Computed values

YbLuMg2 (space group Fm-3m) by r2SCAN meta-GGA => ΔE_f -0.1 eV/atom
Li2FeCrO4 (space group C2/c) by GGA-PBE => ΔE_f -1.8 eV/atom
orthorhombic AuTlS2 (space group Pmmm, no. 47) by r2SCAN meta-GGA => ΔE_f -0.2 eV/atom
MnPdCl6 (space group P-31c) by r²SCAN+U+rVV10 => ΔE_f -0.9 eV/atom
rhombohedral Co2Sr3O8 (space group R-3m, no. 166) by r2SCAN meta-GGA => ΔE_f -1.9 eV/atom
Cd2SiS4 (space group P-42m) by r2SCAN meta-GGA => ΔE_f -0.8 eV/atom
tetragonal Co2YBaO5 (space group P4mm, no. 99) by r²SCAN+U => ΔE_f -2.4 eV/atom [observed: Co2YBaO5 (P4/mmm): formation enthalpy = -2044 kJ/mol (with 5.018 oxygen atoms per formula unit, at 298 K, by solution calorimetry)]
elpasolite Rb2KGaF6 (space group Fm-3m) by HSE06 hybrid DFT => ΔE_f -2.9 eV/atom
hexagonal YCaCs2I6 (space group P-6m2, no. 187) by r2SCAN meta-GGA => ΔE_f -1.7 eV/atom
ScMnAl (space group Imma) by r2SCAN meta-GGA => ΔE_f -0.4 eV/atom
triclinic Sn2InCsTe6 (space group P1, no. 1) by r2SCAN meta-GGA => ΔE_f -0.5 eV/atom
tetragonal PbIF (space group P4/nmm, no. 129) by GGA-PBE => ΔE_f -1.5 eV/atom
PtO2 (space group P-3m1) by GGA-PBE => ΔE_f -0.5 eV/atom [observed: PtO2 (phase not stated): formation enthalpy = -134 kJ/mol (298 K)]
rhombohedral BaHfB2O6 (space group R-3c, no. 167) by HSE06 hybrid DFT => ΔE_f -3.1 eV/atom
triclinic Fe4NaS4 (space group P1, no. 1) by r²SCAN+rVV10 => ΔE_f -0.6 eV/atom
tetragonal BiZnNa (space group P4/nmm, no. 129) by GGA-PBE => ΔE_f -0.2 eV/atom
KCaLaWO6 (space group F-43m) by r2SCAN meta-GGA => ΔE_f -2.8 eV/atom
CsCoO2 (space group Cmcm) by r²SCAN+rVV10 => ΔE_f -1.5 eV/atom
tetragonal MnAgCs2F6 (space group I4/mmm, no. 139) by r²SCAN+U => ΔE_f -2.7 eV/atom
rhombohedral AlInSe3 (space group R3m, no. 160) by r2SCAN meta-GGA => ΔE_f -0.8 eV/atom
tetragonal AuK2RbSi4 (space group P-4m2, no. 115) by r²SCAN+rVV10 => ΔE_f -0.1 eV/atom
rhombohedral FeF3 by r2SCAN meta-GGA => ΔE_f -2.6 eV/atom [observed: formation enthalpy = -1042 kJ/mol (trigonal)]
SrCaFeOsO6 (space group P21) by r2SCAN meta-GGA => ΔE_f -2.2 eV/atom
tetragonal CuMnP (space group P4/nmm, no. 129) by r²SCAN+rVV10 => ΔE_f -0.4 eV/atom
Ba2Cu(PO4)2 (space group C2/m) by r2SCAN meta-GGA => ΔE_f -2.7 eV/atom
monoclinic FeMn3O4F4 (space group C2, no. 5) by r²SCAN+U => ΔE_f -2.3 eV/atom
tetragonal CsLiB2F8 (space group P-4, no. 81) by r2SCAN meta-GGA => ΔE_f -3.2 eV/atom
monoclinic BeCaSiO4 (space group Cc, no. 9) by r2SCAN meta-GGA => ΔE_f -3.2 eV/atom
rhombohedral K5I4Br (space group R-3m, no. 166) by r²SCAN+rVV10 => ΔE_f -1.7 eV/atom
trigonal Ni2LiH2 (space group P-3m1, no. 164) by GGA-PBEsol => ΔE_f -0.2 eV/atom
hexagonal Be6Pt3Ce (space group P63/m, no. 176) by GGA-PBE => ΔE_f -0.6 eV/atom
hexagonal Ga3O6B (space group P63/m, no. 176) by r2SCAN meta-GGA => ΔE_f -2.2 eV/atom